Computed values

PET-OMat-S (machine-learned potential) run on Mg4STe3 in P-4m2, -0.75% biaxial strain in the (001) plane finished: wavenumber of the lowest-lying optical phonon at the Brillouin zone centre (negative if imaginary) = 44.32 cm-1
PBEsol run on CsRbClI in P4mm finished: bulk elastic modulus = 10 GPa
r²SCAN run on tetragonal ordered GeZr₀.₅Ti₀.₅O₃ in P4/mmm finished: unit-cell parameter a = 4.011 Å, unit-cell edge length c = 7.930 Å, calculated density = 4.951 g/cm^3, average nearest-neighbor distance = 2.103 Å
PBE+D3 run on La2AgCuSi2 in P-6m2, +1.6% uniaxial strain along [0001], other dimensions held finished: calculated bandgap energy = 0.0 eV
PBE run on YCo2NiSn2 in P-62m finished: heat of formation = -0.3 eV per atom
PET-OMAD-S (machine-learned potential) run on orthorhombic rubidium sulfide in Pnma finished: atomic volume = 34 Å^3/atom; vs lab value: Rb2S (Fm-3m): volume = 37.31 Å³/atom (diffraction)
BLYP run on trigonal Sn₄C₉Si₃ in P3m1, biaxially strained by +1.6% in the (0001) plane finished: N(E) within ~0.4 eV of EF = 0.154 states/eV per atom
MACE-MPA-0 (machine-learned potential) run on NaLiBa6N2 in P-6m2, +2% biaxial strain in the (0001) plane finished: energy relative to the unstrained structure = 2.356 meV/atom, avg. in-plane stress (+ = tension) = 0.421 GPa
HSE06@PBE run on orthorhombic ordered GaP₀.₄As₀.₆ in Imm2, -2% uniaxial deformation along [010] finished: calculated Eg^dir = 1.779 eV; vs lab value: unstrained GaP0.4As0.6 (alloy, F-43m): band gap = 1.91 eV (300 K)
MACE-MPA-0 (machine-learned potential) run on trigonal CrLiAsI in P3m1 finished: Voigt–Reuss–Hill shear modulus = 15.36 GPa, polycrystalline Young's modulus (Hill) = 40.14 GPa, elastic stiffness c11 = 61.69 GPa, elastic stiffness c12 = 24.83 GPa, elastic stiffness c13 = 20.11 GPa, elastic stiffness c33 = 58.97 GPa
PBE run on tetragonal SnCdSe₂ in P4mm (remark: doubtful) finished: N(E) within ~0.2 eV of EF = 0.210 states/eV per atom
PET-OMat-S (machine-learned potential) run on tetragonal Sn₂HgCa in P4/mmm finished: heat of formation = -0.4 eV per atom